Simulation summary

| formula | space group | case | functional | remark | result | measured |
|---|---|---|---|---|---|---|
| La3TiSb5 | P63/mcm, #193 | - | r²SCAN | doubtful: the k-mesh, or the interpolation on it, may be too coarse | DOS near E_F (about ±0.4 eV) 0.368 states/eV per atom | - |
| Mo3S4Se2 | Cm | +3% biaxial strain in the (001) plane | r2SCAN+D3(BJ) | - | cell volume per atom 19.2 Å^3/atom | - |
| Mo2Ir3Co3 | Pm, #6 | - | PBEsol+DMFT | - | maximum long-time d-shell magnetic moment in the paramagnetic phase 0.466 μ_B; largest instantaneous d-electron local moment 1.767 μ_B; ratio of the quasiparticle effective mass to the band mass 1.461 | - |
| tetragonal silver thiogallate | - | +3% uniaxial strain along [100] | MACE-MPA-0+D3(BJ) (machine-learned potential) | - | cell volume per atom 21.3 Å^3/atom | unstrained AgGaS2 (I-42d): volume = 21.15 Å³/atom (diffraction) |
| H2Mn2O3 | P-3m1, #164 | - | PBEsol+DMFT | not the ground state | maximum long-time d-shell magnetic moment in the paramagnetic phase 4.858 μ_B; largest instantaneous d-electron local moment 4.872 μ_B | - |
| Sn2Si4GeC | Pm, #6 | at 4.5 GPa | AM05 | - | DOS near E_F (about ±0.2 eV) 0.119 states/eV per atom | - |
| Zr2WTi2C5 | R3m, #160 | +2% uniaxial strain along [0001], other dimensions held | r²SCAN | - | mean nearest-neighbour distance 2.241 Å; min. W–1NN distance 2.208 Å; distance from W to its farthest first-shell neighbor 2.213 Å | - |
| MnRuCoGa | R3m, #160 | - | GGA-PBEsol | doubtful | cell volume per atom 12.2 Å^3/atom | - |
| CoNi3Ge2Si2 | Amm2, #38 | - | MS2 | - | DOS near E_F (about ±0.2 eV) 0.178 states/eV per atom | - |
| La2Ni4InSi3 | P-4m2, #115 | - | MACE-MPA-0 (machine-learned potential) | - | cell volume per atom 17.4 Å^3/atom | - |
| Ir2PbB2 | I4/mmm, #139 | - | PET-OMAD-S (machine-learned potential) | - | cell volume per atom 13.6 Å^3/atom | - |
| Ag3In2 | P-3m1, #164 | - | AM05 | - | DOS near E_F (about ±0.2 eV) 0.260 states/eV per atom | - |
| Co3Pd2Si5 | C2/m, #12 | - | MACE-MPA-0 (machine-learned potential) | - | incompressibility 159 GPa | - |
| BaCoO2 | Cmme | - | AM05 | - | total magnetic moment per atom 0.00 μB per atom | - |
| TaRuCu3Pt | Cm, #8 | Cm order with 42% unlike pairs | GGA-PBEsol | - | formation energy from the elements -0.05 eV atom⁻¹ | - |
| CaOsFeO6 | P-31m | on the lattice of BaOsFeO6 | r²SCAN | - | total magnetic moment per atom 0.33 μB per atom | - |
| C4Cl4S3 | P-1, #2 | at 3 GPa | CAM-B3LYP | - | calculated energy band gap 5.77 eV | - |
| GeSi6C | Amm2 | -1.5% uniaxial strain along [001] | HSE | - | DOS near E_F (about ±0.2 eV) 0.035 states/eV per atom | - |
| La2Ni4AlSi3 | P-4m2, #115 | - | PET-OMat-S (machine-learned potential) | - | incompressibility 117 GPa | - |
| tetrataenite (NiFe) | - | +2.25% shear strain between [100] and [001] | GGA-PBEsol | - | calculated energy band gap 0.00 eV | - |
| Sr2CaGa2P4 | P1 | +1.5% uniaxial strain along [100], other dimensions held | GGA-PBEsol | - | directionally averaged hole effective mass (harmonic mean) 0.305 m0; strain energy 1.192 meV/atom; σ_uniaxial (tensile > 0) 1.200 GPa | - |
| MnZnGa4O8 | F-43m, #216 | +2% biaxial strain in the (111) plane | MACE-MPA-0 (machine-learned potential) | - | cell volume per atom 11.4 Å^3/atom | - |
| In4GaP3As2 | Imm2 | - | HSE | - | calculated energy band gap 0.95 eV | - |
| MgPd5Zn2 | I4/mmm, #139 | - | GGA-PBEsol | - | incompressibility 157 GPa | - |
| ordered Mo0.75W0.25Te2 | Imm2, #44 | -0.8% uniaxial strain along [100] | LDA | - | cell volume per atom 24.3 Å^3/atom | - |
| hydrogen bromide phase III | Cmc21, #36 | -2.4% biaxial strain in the (001) plane | GW (G0W0@PBE) | - | calculated minimum direct energy gap 7.055 eV | - |
| P4SeO7 | P-1, #2 | at 6 GPa | rev-vdW-DF2 | - | cell parameter a 6.128 Å; b-axis lattice constant 6.792 Å; c lattice constant 7.603 Å; volumetric mass density 3.437 g/cm³; mean nearest-neighbour distance 1.621 Å; min. O–1NN distance 1.464 Å | - |
| In2O3 (indium(III) oxide) | Cmc21, #36 | +1.5% biaxial strain in the (001) plane | GGA-PBEsol | doubtful | directionally averaged hole effective mass (harmonic mean) 2.587 m0 | - |
| CsRb2Ag3BiSb | R3m, #160 | - | GGA-PBEsol | - | Hill shear modulus 9.63 GPa; aggregate Young's modulus Y (VRH) 24.70 GPa; elastic stiffness constant C11 31.25 GPa; elastic stiffness constant C12 11.81 GPa; elastic stiffness constant C13 12.80 GPa | - |
| PdPbF6 | R-3m, #166 | - | r²SCAN | - | formation energy from the elements -1.95 eV atom⁻¹ | - |
| Nb3B4 | Immm | +2.4% biaxial strain in the (010) plane, other dimensions held | vdW-DF | - | DOS near E_F (about ±0.2 eV) 0.312 states/eV per atom | - |
| NbW3S5Te3 | P3m1, #156 | +1.5% biaxial strain in the (0001) plane | r2SCAN+D3(BJ) | - | cell parameter a 3.385 Å; c lattice constant 25.76 Å; volumetric mass density 7.716 g/cm³; mean nearest-neighbour distance 2.516 Å; min. W–1NN distance 2.428 Å; distance from W to its farthest first-shell neighbor 2.720 Å | - |